## SrAl4O7 (space group C2/c), +1% uniaxial strain along [010]
r²SCAN results
lattice constant a: 13.02 Å
lattice constant b: 9.120 Å
lattice constant c: 5.538 Å
density: 3.235 g/cm³
mean distance to the nearest neighbour: 1.812 Å
shortest distance from Al to its first shell of neighbours: 1.728 Å
observed: SrAl4O7 (C2/c): a = 13.039, b = 9.011, c = 5.536 Å (crystal structure refinement, on the paper's own axes); SrAl4O7 (β, orthorhombic, Cmme): density = 4.84 g/cm³ (single crystal, X-ray density, phase prepared at high pressure)

## VPd₂Ni (space group P4/mmm), on the lattice of VPd2Au
r²SCAN results
remark: without LO-TO splitting
highest zone-center phonon frequency: 209 cm-1

## SnTiO₃ (space group P2₁/m), +1.2% biaxial strain in the (010) plane
r2SCAN+rVV10 results
lowest optical phonon at the zone centre (negative if imaginary): 55.77 cm⁻¹

## Ti3NbRu4 (space group Pmmm)
r²SCAN results
volume: 14.8 Å³/atom

## ZnGa₂O₄ (space group Imma)
r²SCAN results
remark: doubtful
hole mass (harmonic mean over directions): 1.741 m_e

## Ca2La4Sn2CN (space group I4/mmm)
r²SCAN results
computed band gap: 0.00 eV

## TaRuN (space group P4/nmm)
r²SCAN results
lattice constant a: 3.005 Å
lattice constant c: 7.937 Å
density: 13.72 g/cm³
mean distance to the nearest neighbour: 2.134 Å
mean distance from Ru to its nearest neighbour: 2.121 Å

## SrCaPb₂TeS₃ (space group Pm)
MS-B86bl results
formation energy: -1.18 eV/atom

## Pb₂Sn₂HgS₅ (space group Cm), +0.75% biaxial strain in the (010) plane
TASK results
computed smallest direct gap: 1.414 eV

## WMoGeSi3 (space group P4/mmm)
PBEsol results
volume: 13.7 Å³/atom

## MgCdO₂ (space group Pmmn)
PET-MAD-S 1.6 (machine-learned potential) results
shear modulus (Hill average): 76.01 GPa
Young's modulus (Hill average): 194.8 GPa
energy relative to the R-3m structure: 10.07 meV/atom
Poisson's ratio (Hill average): 0.281
longitudinal speed of sound in a polycrystal: 6.332 km/s
transverse speed of sound in a polycrystal: 3.494 km/s

## BaZn₂MgSi₂O₈ (space group P3̄)
mBJ results
mean electron effective mass: 0.45 m_e